Computed values

2H-TaS₂ (space group P6₃/mmc, #194) was studied in RPA@r2SCAN, where its heat of formation equals -1.25 eV atom⁻¹. Experiment gives it a formation enthalpy of -354 kJ/mol (powder, Kubaschewski's thermochemical tables).
Within r2SCAN, Al8 Co1 Ir1 Pt4 (space group C2/m, #12) (-1.6% equibiaxial strain in (010)) is found to have a V/N of 14.6 Å3/atom.